Computed values

| Formula | Symmetry | Method | Remark | Volume [Å³ per atom] | experimental value |
|---|---|---|---|---|---|
| Zr3Fe2Cu | P4/mmm | SevenNet-0 (machine-learned potential) | - | 16.6 | - |
| Si₂PN | P2/m, monoclinic | vdW-DF2 | - | 17.7 | - |
| Zr₃Mn₃Ir₃SiGe₂ | Imm2, orthorhombic | DFT (PBEsol) | - | 14.4 | - |
| Cs₂MgSi | Cmcm, orthorhombic | BEEF-vdW | - | 44.1 | - |
| La₃RhO₇ | Cmcm, orthorhombic | DFT (PBEsol) | - | 14.0 | - |
| ZrTaN3 | Pnma | PET-MAD-S 1.6 (machine-learned potential) | - | 10.7 | - |
| Hf | Im3̄m, cubic | DFT (PBEsol) | - | 21.3 | Hf (P63/mmc): volume = 22.35 Å³/atom (diffraction) |
| HfTi₄C₅ | I4/m, tetragonal | r2SCAN meta-GGA | - | 10.6 | - |
| AlIn₃S₄ | Pm, monoclinic | r2SCAN meta-GGA | doubtful: it relaxed to a cell whose proportions differ from the given one's by over 8% | 24.4 | - |
| YAsS | Pnma, orthorhombic | PET-MAD-S 1.6 (machine-learned potential) | - | 20.9 | - |
| L10 CoPt | P4/mmm | DFT (PBEsol) | - | 12.9 | volume = 13.34 Å³/atom (diffraction) |
| ZnAlPS | Cm | PET-OMat-S (machine-learned potential) | - | 20.5 | - |